When Li2Ta2SeS3 (P3m1) is calculated with MN15-L, the me* is 0.48 m0.
We ran PET-OMat-S (machine-learned potential) on CuSbSn (R-3m) (remark: doubtful: it relaxed to a cell whose proportions differ from the given one's by over 8%) and found that its minimum optical phonon frequency ω_min at the Γ point (imaginary modes negative) is 54.31 cm-1.
When orthorhombic Y2ScAlN4 (No. 65) is calculated with r2SCAN, the minimum optical phonon frequency ω_min at the Γ point (imaginary modes negative) is -215.4 cm-1.
When hexagonal MoNi7 (No. 187) is calculated with PET-OMat-S (machine-learned potential), the formation enthalpy is -0.01 eV per atom.
We ran optB88-vdW on tetragonal V3Re2Al (No. 123) and found that its magnetic moment per atom is 0.22 μ_B/atom.
When tetragonal LuScSi (No. 139) is calculated with PBEsol, the a-axis length is 4.107 angstrom, the c-axis lattice parameter is 14.97 angstrom, the D_calc is 6.523 g/cm3 and the average nearest-neighbor distance ⟨dNN⟩ is 2.850 angstrom.
We ran PBEsol+SOC on KU2Te6 (Immm) and found that its magnetic moment per atom is 0.33 μ_B/atom.
When triclinic C18H10Cl2O2Se2 (No. 2) is calculated with HSE06+D3(BJ), the calculated bandgap is 1.83 eV.
We ran Stillinger-Weber (force field) on Hg2Zn4SSe5 (Cm) and found that its minimum optical phonon frequency ω_min at the Γ point (imaginary modes negative) is 51.17 cm-1.
We ran r2SCAN on trigonal Au4In3Sb3 (No. 156) ((0001)-plane biaxial strain: +1%) and found that its electronic density of states near the Fermi level (within about 0.2 eV) is 0.348 states/eV per atom, its strain-induced change in total energy is 1.288 meV per atom and its average in-plane normal stress (+ tensile, − compressive) is 0.950 GPa.
When Ni (Fm-3m) (+1.5% biaxial strain in the (110) plane, other dimensions held) is calculated with PBEsol, the electronic density of states near the Fermi level (within about 0.2 eV) is 1.734 states/eV per atom, the mean magnitude of the group velocity on the Fermi surface is 2.731 10⁵ m/s, the spin polarization near the Fermi level is -80.40 %, the largest local magnetic moment (spin contribution) is 0.630 Bohr magnetons, the magnetocrystalline anisotropy energy (positive for an easy axis) is 0.017 meV per atom and the volumetric magnetocrystalline anisotropy Kmc (positive for easy axis, negative for easy plane) is 0.253 MJ/m³. In the lab, unstrained Ni (Fm-3m) shows an ordered moment of 0.6 μB (for Ni, reduced to saturation at 0 K) and a magnetic anisotropy constant of -0.0045 MJ/m³ (298 K).
We ran PBEsol on triclinic Na8Mo2N4SO3 (No. 1) (pressure: 7.5 GPa) and found that its me* is 1.02 m0.
We ran r2SCAN on monoclinic Ti3Si2GeN8 (No. 8) (pressure: 10 GPa) (remark: doubtful) and found that its hole eff. mass (directional harmonic avg.) is 0.789 m0.
We ran PBEsol on orthorhombic GaAlPAs (No. 25) ((001)-plane biaxial strain: -3%) and found that its a-axis length is 3.814 angstrom, its unit-cell edge length b is 3.817 angstrom, its c-axis lattice parameter is 5.716 angstrom, its D_calc is 4.043 g/cm3, its average nearest-neighbor distance ⟨dNN⟩ is 2.367 angstrom and its shortest As nearest-neighbour distance is 2.411 angstrom.
We ran non-SCC DFTB (tight binding) on keatite (silica) (+0.75% [001] uniaxial strain) and found that its strain-induced change in total energy is 0.032 meV per atom and its uniaxial stress σ (positive in tension) is 0.109 GPa.
When monoclinic MoSSe (No. 8) is calculated with SOGGA, the calculated direct gap Eg,dir is 1.446 eV.
When orthorhombic SrZrSe3 (strontium zirconium selenide) (No. 62) (-1% [001] uniaxial strain) is calculated with PBEsol, the volume per atom is 24.8 A^3/atom.
We ran v2-sregTM on rhombohedral C3H12AlN (No. 160) ((11-20)-plane biaxial strain: +2.4%) and found that its calculated direct gap Eg,dir is 5.528 eV.
When trigonal Ta5NbC3 (No. 157) is calculated with SCAN+rVV10, the volume per atom is 13.6 A^3/atom.
We ran PBEsol on trigonal Mg2Be4Se3Te3 (No. 156) and found that its single-crystal elastic constant C13 is 30.95 GPa, its single-crystal elastic constant C33 is 123.5 GPa, its single-crystal elastic constant C44 is 17.87 GPa, its Hill-averaged Poisson ratio is 0.300, its longitudinal wave velocity of the polycrystalline aggregate is 4.567 km s⁻¹ and its transverse acoustic velocity vT in polycrystalline form is 2.440 km s⁻¹.
We ran r2SCAN on chalcopyrite copper aluminum ditelluride ((001)-plane biaxial strain: +1.5%) and found that its me* is 0.14 m0.
We ran PBEsol on rhombohedral Cd3HgS2Te2 (No. 160) and found that its volume per atom is 29.3 A^3/atom.
We ran r2SCAN on SrB2PbO6 (R-3) and found that its me* is 0.85 m0.
We ran PET-OMat-S (machine-learned potential) on hexagonal Rh5Pt (No. 189) and found that its incompressibility is 252 GPa.